Simulation summary

ordered Ti0.5Hf0.5C (R-3m) was studied in MACE-MPA-0 (machine-learned potential), where its lowest optical phonon at the zone centre (negative if imaginary) equals 179.1 cm⁻¹.
When Mg0.75Cd0.25Te (alloy, F-43m) is measured, the band gap is 2.8 eV (film). ordered Mg0.75Cd0.25Te (P-43m) was studied in rSCAN, where its calculated band gap equals 2.36 eV.
InAl3BP5 (R3m) was studied in r²SCAN, where its volume equals 19.8 Å³ per atom.
K2ZrH6 (P-62m) was studied in WC, where its lowest optical phonon at the zone centre (negative if imaginary) equals 79.53 cm⁻¹.